First-principles data

formula; space group; measured; method; result
ZrMoSe2Te2; P3m1; -; rVV10; "elastic constant C33 47.90 GPa; elastic constant C44 17.03 GPa; Poisson's ratio (Hill average) 0.245"
CaPdAuP2; I-4m2; -; DFT (PBEsol); "elastic constant C33 166.1 GPa; elastic constant C44 49.05 GPa; Drude plasma energy (mean over directions) 4.415 eV; Drude plasma energy (in the basal plane) 4.141 eV; Drude plasma energy (along c) 4.919 eV; resistivity times mean free path, ρλ (mean over directions) 18.98 10⁻¹⁶ Ω m²"
LaPtGa3; I4mm, tetragonal; -; DFT (PBEsol); "elastic constant C33 150.3 GPa; elastic constant C44 43.14 GPa; Drude plasma energy (mean over directions) 4.503 eV; Drude plasma energy (in the basal plane) 4.694 eV; Drude plasma energy (along c) 4.094 eV; resistivity times mean free path, ρλ (mean over directions) 14.92 10⁻¹⁶ Ω m²"
HfZr3Pd2; P4mm; -; DFT (PBEsol); "elastic constant C33 165.3 GPa; elastic constant C44 70.24 GPa; Poisson's ratio (Hill average) 0.325; longitudinal speed of sound in a polycrystal 4.706 km/s; transverse speed of sound in a polycrystal 2.395 km/s; elastic Debye temperature 298.1 K"
TiNi2Si2; I4/mmm, tetragonal; -; DFT (PBEsol); "elastic constant C33 310.9 GPa; elastic constant C44 76.85 GPa; Poisson's ratio (Hill average) 0.333; longitudinal speed of sound in a polycrystal 6.827 km/s; transverse speed of sound in a polycrystal 3.417 km/s; elastic Debye temperature 490.1 K"
Ca2MgSi3; R-3m; -; DFT (PBEsol); "elastic constant C33 157.6 GPa; elastic constant C44 38.90 GPa; Drude plasma energy (mean over directions) 5.434 eV; Drude plasma energy (in the basal plane) 6.296 eV; Drude plasma energy (along c) 3.049 eV; resistivity times mean free path, ρλ (mean over directions) 14.96 10⁻¹⁶ Ω m²"
Fr2KInH2F4; I4/mmm, tetragonal; -; DFT (PBEsol); "elastic constant C33 43.52 GPa; elastic constant C44 10.42 GPa; Poisson's ratio (Hill average) 0.286; longitudinal speed of sound in a polycrystal 2.945 km/s; transverse speed of sound in a polycrystal 1.612 km/s; elastic Debye temperature 197.8 K"
TaCo2B2; I4/mmm, tetragonal; -; HSE03; "elastic constant C33 584.3 GPa; elastic constant C44 233.4 GPa; Poisson's ratio (Hill average) 0.228; longitudinal speed of sound in a polycrystal 7.322 km/s; transverse speed of sound in a polycrystal 4.348 km/s; elastic Debye temperature 679.2 K"
KB2AsO6; R-3, rhombohedral; -; DFT (PBEsol); "elastic constant C33 67.81 GPa; elastic constant C44 21.11 GPa; Poisson's ratio (Hill average) 0.242; longitudinal speed of sound in a polycrystal 6.237 km/s; transverse speed of sound in a polycrystal 3.639 km/s; elastic Debye temperature 532.1 K"
LaAgSi; I41md; -; DFT (PBEsol); "elastic constant C33 152.3 GPa; elastic constant C44 34.97 GPa; Poisson's ratio (Hill average) 0.336; longitudinal speed of sound in a polycrystal 4.385 km/s; transverse speed of sound in a polycrystal 2.178 km/s; elastic Debye temperature 256.0 K"
Ba2ScNaO4; P4/mmm, tetragonal; -; DFT (PBEsol); "elastic constant C33 126.8 GPa; elastic constant C44 5.17 GPa; Poisson's ratio (Hill average) 0.352"
ScPdSi; P-6m2, hexagonal; ScPdSi (orthorhombic TiNiSi type, Pnma): Debye temperature 354 K (calorimetric, heat capacity); HSE06 hybrid DFT; "elastic constant C33 159.9 GPa; elastic constant C44 56.58 GPa; Poisson's ratio (Hill average) 0.288; longitudinal speed of sound in a polycrystal 6.009 km/s; transverse speed of sound in a polycrystal 3.276 km/s; elastic Debye temperature 427.2 K"
Zr3C2S; P63/mmc, hexagonal; -; DFT (PBEsol); "elastic constant C33 349.2 GPa; elastic constant C44 151.8 GPa; Poisson's ratio (Hill average) 0.220; longitudinal speed of sound in a polycrystal 7.641 km/s; transverse speed of sound in a polycrystal 4.581 km/s; elastic Debye temperature 621.6 K"
TiTaGe; P4/nmm, tetragonal; -; DFT (PBEsol); "elastic constant C33 342.9 GPa; elastic constant C44 63.50 GPa; Poisson's ratio (Hill average) 0.323; longitudinal speed of sound in a polycrystal 5.121 km/s; transverse speed of sound in a polycrystal 2.621 km/s; elastic Debye temperature 348.1 K"
Cr2GaB; P63/mmc, hexagonal; -; HSE06 hybrid DFT; "elastic constant C33 321.5 GPa; elastic constant C44 191.5 GPa; Poisson's ratio (Hill average) 0.249; longitudinal speed of sound in a polycrystal 7.267 km/s; transverse speed of sound in a polycrystal 4.201 km/s; elastic Debye temperature 622.5 K"
Ba4MgCd; P4/mmm; -; HISS; "elastic constant C33 20.27 GPa; elastic constant C44 8.80 GPa; Poisson's ratio (Hill average) 0.210; longitudinal speed of sound in a polycrystal 2.604 km/s; transverse speed of sound in a polycrystal 1.578 km/s; elastic Debye temperature 141.1 K"
SrRuP; P4/nmm, tetragonal; -; HSE06 hybrid DFT; "elastic constant C33 41.45 GPa; elastic constant C44 13.63 GPa; Poisson's ratio (Hill average) 0.210; longitudinal speed of sound in a polycrystal 4.247 km/s; transverse speed of sound in a polycrystal 2.574 km/s; elastic Debye temperature 292.4 K"
TiNbRu6; P4/mmm, tetragonal; -; DFT (PBEsol); "elastic constant C33 400.2 GPa; elastic constant C44 165.7 GPa; Poisson's ratio (Hill average) 0.303; longitudinal speed of sound in a polycrystal 6.448 km/s; transverse speed of sound in a polycrystal 3.431 km/s; elastic Debye temperature 473.2 K"
MnMoAl; P4/nmm, tetragonal; -; HSE12; "elastic constant C33 275.1 GPa; elastic constant C44 82.03 GPa; Poisson's ratio (Hill average) 0.270; longitudinal speed of sound in a polycrystal 6.552 km/s; transverse speed of sound in a polycrystal 3.678 km/s; elastic Debye temperature 513.3 K"
InAl2; R-3m, rhombohedral; -; HSE06 hybrid DFT; "elastic constant C33 67.25 GPa; elastic constant C44 6.98 GPa; Poisson's ratio (Hill average) 0.390; longitudinal speed of sound in a polycrystal 3.863 km/s; transverse speed of sound in a polycrystal 1.639 km/s; elastic Debye temperature 193.1 K"
YRu2GaSi; I4mm, tetragonal; -; DFT (PBEsol); "elastic constant C33 183.3 GPa; elastic constant C44 38.02 GPa; Drude plasma energy (mean over directions) 2.687 eV; Drude plasma energy (in the basal plane) 3.143 eV; Drude plasma energy (along c) 1.380 eV; resistivity times mean free path, ρλ (mean over directions) 24.36 10⁻¹⁶ Ω m²"
Mg2GeSe4; I-42m, tetragonal; -; DFT-LDA; "elastic constant C33 32.28 GPa; elastic constant C44 19.14 GPa; Poisson's ratio (Hill average) 0.344; longitudinal speed of sound in a polycrystal 3.343 km/s; transverse speed of sound in a polycrystal 1.631 km/s; elastic Debye temperature 183.8 K"
NbMo4; R-3m, rhombohedral; Nb0.2Mo0.8 (alloy, bcc, Im-3m): Debye temperature 461 K (calorimetric); DFT (PBEsol); "elastic constant C33 390.9 GPa; elastic constant C44 137.2 GPa; Poisson's ratio (Hill average) 0.303; longitudinal speed of sound in a polycrystal 6.448 km/s; transverse speed of sound in a polycrystal 3.428 km/s; elastic Debye temperature 455.4 K"
SrSc2HfO6; P-3m1, trigonal; -; DFT (PBEsol); "elastic constant C33 256.8 GPa; elastic constant C44 48.65 GPa; Poisson's ratio (Hill average) 0.348; longitudinal speed of sound in a polycrystal 6.253 km/s; transverse speed of sound in a polycrystal 3.018 km/s; elastic Debye temperature 425.6 K"
ordered Ga0.4In0.4Al0.2N; R-3m, rhombohedral; -; DFT (PBEsol); "elastic constant C33 458.5 GPa; elastic constant C44 110.4 GPa; Poisson's ratio (Hill average) 0.266; longitudinal speed of sound in a polycrystal 7.035 km/s; transverse speed of sound in a polycrystal 3.975 km/s; elastic Debye temperature 602.5 K"
ordered CuSn0.5Si0.5P2; I-4, tetragonal; -; DFT (PBEsol); "elastic constant C33 122.8 GPa; elastic constant C44 31.85 GPa; Poisson's ratio (Hill average) 0.390"
Ag2ZnSiTe4; I-4; -; DFT (PBEsol); "elastic constant C33 62.41 GPa; elastic constant C44 24.46 GPa; highest zone-centre vibration of the computed cell 331.3 cm⁻¹; Poisson's ratio (Hill average) 0.341; longitudinal speed of sound in a polycrystal 3.569 km/s; transverse speed of sound in a polycrystal 1.752 km/s"
BaMg4Ga2Si; P4/mmm, tetragonal; -; DFT (PBEsol); "elastic constant C33 88.35 GPa; elastic constant C44 38.07 GPa; Poisson's ratio (Hill average) 0.206; longitudinal speed of sound in a polycrystal 5.064 km/s; transverse speed of sound in a polycrystal 3.080 km/s; elastic Debye temperature 354.1 K"
Ca4N2HCl; R-3m, rhombohedral; -; HSE06 hybrid DFT; "elastic constant C33 92.09 GPa; elastic constant C44 30.76 GPa; Poisson's ratio (Hill average) 0.218; longitudinal speed of sound in a polycrystal 6.481 km/s; transverse speed of sound in a polycrystal 3.894 km/s; elastic Debye temperature 493.4 K"
Hf2MnRh; P4/mmm, tetragonal; -; DFT (PBEsol); "elastic constant C33 338.6 GPa; elastic constant C44 65.32 GPa; Poisson's ratio (Hill average) 0.318; longitudinal speed of sound in a polycrystal 4.725 km/s; transverse speed of sound in a polycrystal 2.443 km/s; elastic Debye temperature 324.0 K"
KO3At; R3c, rhombohedral; -; DFT (PBEsol); "elastic constant C33 81.90 GPa; elastic constant C44 21.15 GPa; Poisson's ratio (Hill average) 0.321; longitudinal speed of sound in a polycrystal 3.509 km/s; transverse speed of sound in a polycrystal 1.800 km/s; elastic Debye temperature 237.5 K"
CaRu2Zn2B; P4/mmm, tetragonal; -; DFT (PBEsol); "elastic constant C33 177.7 GPa; elastic constant C44 33.01 GPa; Drude plasma energy (mean over directions) 3.298 eV; Drude plasma energy (in the basal plane) 3.131 eV; Drude plasma energy (along c) 3.608 eV; resistivity times mean free path, ρλ (mean over directions) 15.20 10⁻¹⁶ Ω m²"